First-principles data

Calculations on orthorhombic Na₂SrZnSb₂ (Pmc2₁) with DFT-HSE06 yield a calculated direct gap E_g^dir of 0.63 eV.
With DFT-r2SCAN, we obtain for rhombohedral CsLuO₂ (R3) a calculated direct gap E_g^dir of 2.99 eV.
With DFT-r2SCAN, we obtain for trigonal HfO₂ (P3̄m1) a calculated direct gap E_g^dir of 5.50 eV. As measured, HfO2 (monoclinic, P21/c) has a smallest direct gap of 5.61 eV (powder, 300 K, diffuse reflectance).
With DFT-r2SCAN, we obtain for rhombohedral BaO (R3m) a calculated direct gap E_g^dir of 2.63 eV. Experiment gives BaO (NaCl type, Fm-3m) a smallest direct gap of 3.98 eV (single crystal, 2 K, direct gap at X point).
Calculations on tetragonal NaAuTe₂ (P4/mbm) with DFT-HSE06 yield a calculated direct gap E_g^dir of 1.05 eV.
With DFT-HSE06, we obtain for monoclinic SbOI (P2₁) a calculated direct gap E_g^dir of 2.29 eV.
With DFT-HSE06, we obtain for YScSe3 (Cmcm) a calculated direct gap E_g^dir of 1.40 eV.
Calculations on KNbSiO5 (Imm2) with DFT-HSE06 yield a calculated direct gap E_g^dir of 4.07 eV.